Computed values

| Compound | Space group | System | Theory | Result | measured |
|---|---|---|---|---|---|
| antiperovskite La3InO | Pm-3m | +2.25% uniaxial strain along [110] | DFT (LDA) | N(E) within ~0.2 eV of EF 0.665 states/eV per atom | - |
| trigonal Cs3Bi2Br9 | - | - | DFT (PBEsol) | theoretical band-gap energy 2.39 eV | optical gap 2.84 eV (at the exciton peak, at room temperature, by spectroscopic ellipsometry, on a single crystal) |
| monoclinic MgCdTeS | Pm | strained +3.6% in shear between [001] and [010] | DFT (r2SCAN) | softest optical mode frequency at q = 0 (negative if unstable) 26.10 1/cm | - |
| cubic Ti6Nb2CN | Fm-3m | - | DFT (PBEsol) | formation energy -0.55 eV atom⁻¹ | - |